[HSE06] Ga2In2SeTe5, sheet: calculated electronic band gap = 1.0 eV
[LDA+SOC] Pt4SiGe3 (No. 6), +2% biaxial strain parallel to (100): calculated electronic band gap = 0.0 eV
[HSEsol] YSc2N3 (No. 71): calculated electronic band gap = 0.8 eV
[LDA] In5SbAs4 (No. 160): calculated electronic band gap = 0.0 eV
[HSE06@PBE] wurtzite zinc(II) sulfide: calculated electronic band gap = 3.2 eV; vs measured: band gap 3.91 eV (2H, 2 K, gap at Gamma)
[HSE06@PBE] Zr3Si5C8 (P-4), +0.5% biaxial strain in the (100) plane: calculated electronic band gap = 1.1 eV
[HSE06@PBE] gallium monotelluride (GaTe), 2D sheet: calculated electronic band gap = 2.0 eV
[AM05] ZnI2O6 (No. 4), -0.75% biaxial strain parallel to (001) (remark: doubtful: it relaxed to a cell whose proportions differ from the given one's by over 8%): calculated electronic band gap = 2.1 eV; vs measured: unstrained ZnI2O6 (P21): optical gap 3.9 eV (at room temperature, by optical absorption)
[optB86b-vdW] GaAlN2 (No. 156), P3m1 ordering, 50% unlike pairs: calculated electronic band gap = 2.9 eV
[r2SCAN] ScInN2 (C2/m), +3% biaxial strain in the (001) plane: calculated electronic band gap = 1.4 eV
[PBE] Ti2NbVS8 (No. 47), [010], [100] shear strain component = +1.5%: calculated electronic band gap = 0.0 eV
[LDA] In2Ga3Al3N8 (Pm), Pm order with 43% unlike pairs: calculated electronic band gap = 1.1 eV
[LDA] VAsO5 (P-1), +3% biaxial strain in the (001) plane: calculated electronic band gap = 1.2 eV
[vdW-DF-C09] Y3Sc3FeSb2 (No. 38), ε_[010] = -1%, uniaxial: calculated electronic band gap = 0.0 eV
[PBEsol] MgCdGe2O6 (Pmn21): calculated electronic band gap = 1.9 eV
[PBEsol] SnSi3Ge4 (P3m1), +1.2% biaxial strain in the (0001) plane: calculated electronic band gap = 0.0 eV